First-principles data

DFT (r2SCAN) predicts that rhombohedral Mn$_{6}$Te$_{5}$S (space group R3) (+0.8% uniaxial strain along [11-20]) has an average volume per atom of 23.3 Å3/atom.
hybrid DFT (HSE06) predicts that Zr3Rh2PdAlIn2 (space group Amm2) (+2% biaxial strain in the (001) plane) has an average volume per atom of 18.8 Å3/atom.
hybrid DFT (HSE06) gives orthorhombic HfSiO$_{4}$ (hafnium(IV) silicate) (space group Cmmm) an average volume per atom of 10.0 Å3/atom. Experimentally, HfSiO4 (I41/amd) has a volume of 10.73 Å³/atom (diffraction).
hybrid DFT (HSE06) gives NaLi2Rh3Se6 (space group R-3) an average volume per atom of 18.8 Å3/atom.